DFT results

1. BaMn2P2 (barium manganese phosphide) (I4/mmm, tetragonal): rev-vdW-DF2 ΔEf -0.83 eV per atom
2. beta-Ga2O3 (C2/m): optB86b-vdW ΔEf -1.99 eV per atom; vs experiment: formation enthalpy = -1083.5 kJ/mol, or -2.2459 eV/atom (298 K)
3. Ga4SnS7 (gallium tin sulfide) (Pc, monoclinic): HSE06+D3 ΔEf -0.77 eV per atom
4. CaTaO2N (Pmc21): GGA-PBEsol ΔEf -2.50 eV per atom
5. ScAu2 intermetallic (I4/mmm, tetragonal): revTPSS ΔEf -0.81 eV per atom; vs experiment: formation enthalpy = -250.2 kJ/mol (high-temperature direct synthesis calorimetry)
6. NiB (nickel boride) (Cmcm, orthorhombic): PET-OMat (a learned potential that was trained on PBE), at its own relaxed structure and not DFT's ΔEf -0.22 eV per atom; vs experiment: formation enthalpy = -0.24 eV/atom (orthorhombic, 298 K)
7. Th2S3 (Pnma): r2SCAN0 ΔEf -2.36 eV per atom; vs experiment: formation enthalpy = -1082.7 kJ/mol (298 K)
8. scheelite-type BaMoO4 (I41/a, tetragonal): r²SCAN ΔEf -2.73 eV per atom; vs experiment: formation enthalpy = -1507.5 kJ/mol (298 K)
9. triclinic CuWO4: PBE+U ΔEf -1.70 eV per atom; vs experiment: formation enthalpy = -1105 kJ/mol (298 K)
10. TmPt2 intermetallic (Fd-3m, cubic): BLYP ΔEf -1.13 eV per atom
11. paraguanajuatite (Bi2Se3): revPBE (remark: it relaxed far from the starting structure) ΔEf -0.37 eV per atom; vs experiment: formation enthalpy = -140.2 kJ/mol
12. MoF5 (molybdenum fluoride) (C2/m, monoclinic): PBE+U (remark: it relaxed far from the starting structure) ΔEf -2.76 eV per atom; vs experiment: formation enthalpy = -1387.4 kJ/mol (monoclinic, 298 K)
13. cubic Laves phase HoIr2: PBE+D3 ΔEf -0.81 eV per atom
14. Cr2AlC MAX phase (P63/mmc, hexagonal): rVV10 ΔEf -0.12 eV per atom
15. BiVO2(SeO3)2 (P21/c): MS2 ΔEf -1.37 eV per atom
16. β-LiAl: rVV10 ΔEf -0.18 eV per atom; vs experiment: formation enthalpy = -48.1 kJ/mol (298 K)
17. CaTe2O5 (P21/c, monoclinic): r2SCAN0 ΔEf -1.72 eV per atom
18. YGa2 intermetallic (P6/mmm, hexagonal): revTPSS ΔEf -0.76 eV per atom; vs experiment: formation enthalpy = -204.3 kJ/mol (powder, high-temperature direct synthesis calorimetry)
19. Ti2AlN (P63/mmc): rVV10 ΔEf -1.18 eV per atom
20. orthorhombic LaInO3 (Pnma, orthorhombic): r2SCANh ΔEf -2.82 eV per atom
21. alpha-ThSi2-type LaSi2 (I41/amd, tetragonal): B3LYP ΔEf -0.54 eV per atom; vs experiment: formation enthalpy = -183 kJ/mol, or -0.633 eV/atom (298 K)
22. Ce15B8N25 (R-3c): r²SCAN ΔEf -1.61 eV per atom
23. B2 HoRh: revPBE ΔEf -0.87 eV per atom; vs experiment: formation enthalpy = -174 kJ/mol (298 K, high temperature calorimetry)
24. L12 ScPt3 (Pm-3m, cubic): vdW-DF-cx ΔEf -1.08 eV per atom; vs experiment: formation enthalpy = -380 kJ/mol